According to MACE-MPA-0 (machine-learned potential), FeCu in P4/mmm, #123 has a heat of formation of 0.1 eV per atom. Measurements on FeCu (alloy, Fm-3m) find a formation enthalpy of 25.99 kJ/mol (DSC heat of decomposition into Fe and Cu).

At the DFT (PBEsol) level, the (100) Au2Cu2InSn surface in I4mm, #107 (4.0 Å thick) shows a N(E) within ~0.2 eV of EF of 0.450 states/eV per atom.

According to WC, the (11-20) 3R-CaSi2 surface in R-3m, #166 (3.8 Å thick) (remark: doubtful) has a WF of 3.0 eV.

According to rev-vdW-DF2, a freestanding sheet of CdI2-type PtSe2 (3L) has a WF of 4.8 eV.

At the DFT (PBE) level, the (010) B33 ZrNi surface (5.0 Å thick) shows a surface formation energy of 1.5 J/m^2.

According to r2SCAN+rVV10, a neutral Mg vacancy in LiMg2Pt in Fm-3m (32-atom cell, from the pure elements) (remark: doubtful: it includes the strain energy of another functional's geometry) has a formation enthalpy of 1.3 eV.

According to DFT (PBE), a (11-20)-oriented slab of TaN (~7 Å thick, outermost Ta replaced by V) has a WF of 4.0 eV.

At the DFT (r2SCAN) level, the (010) InGaAl2Sb4 surface in Cm, #8 (8.8 Å thick) (remark: doubtful: it includes the strain energy of another functional's geometry) shows a surface formation energy of 0.6 J/m^2.